Computed values

Ag2 Cd1 Ge1 S2 Se2 (space group Fmm2) by DFT-HSE06 -> E_form -0.4 eV per atom
YNiC2 (space group Amm2) by DFT (LDA) (remark: doubtful: it includes the strain energy of another functional's geometry) -> E_form -0.4 eV per atom
KIrS₂ (potassium iridium sulfide) (space group R3m) by DFT-HSE06 -> theoretical energy gap 2.3 eV
Al1 B1 P2 (space group P3m1) by DFT-PBEsol (remark: without LO-TO splitting) -> highest optical phonon frequency at Γ 695 cm-1
indium gallium zinc oxide (InGaZnO₄) (space group R3m), (101̄0)-plane biaxial strain: +1%, cell clamped out of plane by DFT-PBEsol -> strain energy per atom 2.002 meV/atom, average in-plane normal stress (+ tensile, − compressive) 3.664 GPa
Ti5TaN6 (space group P-3m1) by DFT-r2SCAN -> atomic volume 10 Å^3/atom
ordered In₀.₂₅Ga₀.₇₅N (space group R3m) by r²SCAN+D4 -> theoretical minimum direct energy gap 0.975 eV; vs measured: In0.25Ga0.75N (alloy, wurtzite, P63mc): band gap = 2.71 eV (film, spectroscopic ellipsometry)
Br1 Cl1 Hf1 S2 (space group P1) by r²SCAN+D3(BJ) -> harmonic average of the effective mass of holes over crystal directions 1.995 m₀, Γ-point frequency of the computational cell's topmost phonon branch 553.8 cm-1, enthalpy of mixing ΔH_mix from the P1̄ end members HfS₂Br₂ and HfS₂Cl₂ 5.015 meV/atom
Ru-Cu-Al compound Ru₂CuAl₃ (space group Cmmm), pressure: 7.5 GPa by DFT-PBEsol (remark: without LO-TO splitting) -> highest optical phonon frequency at Γ 415 cm-1
ScAl₂Si (scandium aluminum silicide) (space group I4/mmm) by DFT-HSE06 -> density of electronic states g(E) within roughly 0.2 eV on either side of the Fermi level 0.234 states/eV per atom, average band velocity magnitude at E_F 9.252 10⁵ m/s, Voigt–Reuss–Hill shear modulus 75.26 GPa, Hill Young's modulus E_H 179.0 GPa, second-order elastic constant C11 176.2 GPa, second-order elastic constant C12 107.1 GPa
chalcopyrite CGSe, (100)-plane biaxial strain: +1%, cell clamped out of plane by DFT-r2SCAN -> strain energy per atom 2.065 meV/atom, average in-plane normal stress (+ tensile, − compressive) 1.471 GPa
dilanthanum trisulfide (La₂S₃) (space group C2/c) by HISS+SOC -> theoretical minimum direct energy gap 3.389 eV; vs measured: La2S3 (γ, Th3P4-defect structure, I-43d): optical gap = 2.9 eV